In the lab, AuBr3 (P21/c) shows a volume of 30.66 Å³/atom (diffraction). At the PET-OMAD-S (machine-learned potential) level, rhombohedral AuBr3 [R-3m] shows a volume of 29.5 Å³ per atom. At the SOGGA level, rhombohedral Ti6VMoC4 [R3m] shows a volume of 12.4 Å³ per atom. According to TM, tetragonal Cs2SbOCl5 [I4mm] has a volume of 28.5 Å³ per atom. According to DFT (r2SCAN), cubic HgMg3Te4 [P-43m] has a volume of 34.2 Å³ per atom. At the DFT (r2SCAN) level, Ti4VPd3 [P4/mmm] shows a volume of 15.3 Å³ per atom. According to optB88-vdW, hexagonal BaPdO3 [P6_3mc] has a volume of 15.1 Å³ per atom. According to hybrid DFT (HSE06), monoclinic NaAuO2 [C2/m] has a volume of 13.6 Å³ per atom. In the lab, Pt3Ag (Pm-3m) shows a volume of 14.83 Å³/atom (diffraction). According to PET-OMat-S (machine-learned potential), L12 Pt3Ag [Pm-3m] has a volume of 16.0 Å³ per atom. According to optB86b-vdW, tetragonal Y2LuAlO [P4/mmm] (at 5 GPa) has a volume of 19.3 Å³ per atom. According to DFT-PBEsol, orthorhombic Ag4BrCl3 [Amm2] has a volume of 27.5 Å³ per atom. Experiment gives unstrained Ag2ZnSiO4 (Pc) a volume of 12.98 Å³/atom (diffraction). According to hybrid DFT (HSE06), monoclinic Ag2ZnSiO4 [Pc] (-0.5% uniaxial strain along [001]) has a volume of 13.2 Å³ per atom. At the MACE-MPA-0+D3(BJ) (machine-learned potential) level, rhombohedral LiTlO [R-3m] shows a volume of 16.5 Å³ per atom.